Compound & Symmetry & System & Theory & Remark & Result & measured \\
\hline
hexagonal La2O3 & P-3m1 & - & vdW-DF3-opt2 & - & calculated band gap 3.8 eV & band gap 6.0 eV (indirect, approximate) \\
wurtzite beryllium selenide & - & sheared by +1.5% between the [1-100] and [11-20] axes & GW (G0W0@r2SCAN) & - & calculated smallest direct gap 5.461 eV & unstrained BeSe (zincblende, F-43m): smallest direct gap 5.5 eV (direct gap at zone centre) \\
ZnCd5Se6 & C2 & - & DFT-HSE06 & - & energy of mixing from ZnSe and CdSe in the P6222 structure 6.402 meV/atom & - \\
RbYIn2Br6 & R3 & - & DFT-PBEsol & - & elastic Debye temperature 81.36 K & - \\
In2Ga3P2Bi3 & R3m & - & PET-OMAD-S (machine-learned potential) & - & bulk modulus 46 GPa & - \\
tetragonal Zn$_2$Ni$_3$CoSc$_6$ & I4mm, no. 107 & - & N12 & - & volume 16 Å³/atom & - \\
monoclinic SnAlTi$_4$ & C2/m, no. 12 & - & DFT-PBEsol & - & longitudinal speed of sound in a polycrystal 6.169 km/s; transverse speed of sound in a polycrystal 3.422 km/s; elastic Debye temperature 440.9 K & - \\
hexagonal MoO$_3$ (molybdic anhydride) & P6$_3$, no. 173 & - & HLE16 & - & mean electronic relative permittivity 5.784; long-wavelength refractive index (mean over directions) 2.405; birefringence (extraordinary less ordinary index) -0.101 & MoO3 (Pnma): electronic permittivity 5.31, refractive index 2.3 \\
cubic Zn$_2$AgLa & F-43m, no. 216 & - & DFT-HSE06 & - & volume 22 Å³/atom & - \\
Ba2LaFeO6 & Fm-3m & - & DFT-PBEsol & not the ground state & largest spin moment on one atom 2.321 μB & - \\
hexagonal MgGeS$_2$ & P6$_3$mc, no. 186 & - & r2SCAN+rVV10 & without LO-TO splitting & highest zone-center phonon 391 cm-1 & - \\
triclinic Ca$_8$BaAs$_5$P & P1, no. 1 & - & WC & doubtful: it includes the strain energy of another functional's geometry & formation energy -1.1 eV/atom & - \\
trigonal Sr$_2$CN$_2$F$_2$ & P-3m1, no. 164 & - & DFT-PBEsol & - & elastic constant C33 124.1 GPa; elastic constant C44 7.94 GPa; Poisson's ratio (Hill average) 0.383; longitudinal speed of sound in a polycrystal 4.983 km/s; transverse speed of sound in a polycrystal 2.173 km/s; elastic Debye temperature 286.5 K & - \\
rhombohedral Cd$_4$BeS$_2$Se$_3$ & R3m, no. 160 & - & DFT-PBEsol & - & volume 25 Å³/atom & - \\
6R-plumbous iodide & - & - & r2SCAN+rVV10 & - & lattice constant a 4.568 Å; lattice constant c 21.32 Å; density 5.960 g/cm³; mean distance to the nearest neighbour 3.240 Å & a = 4.557, c = 20.937 Å (diffraction); PbI2 (P-3m1): density 6.2 g/cm³ (300 K) \\
tetragonal Cu$_2$Rh$_4$Zr$_5$Hf & I4mm, no. 107 & - & DFT-r2SCAN & without LO-TO splitting & highest zone-center phonon 209 cm-1 & - \\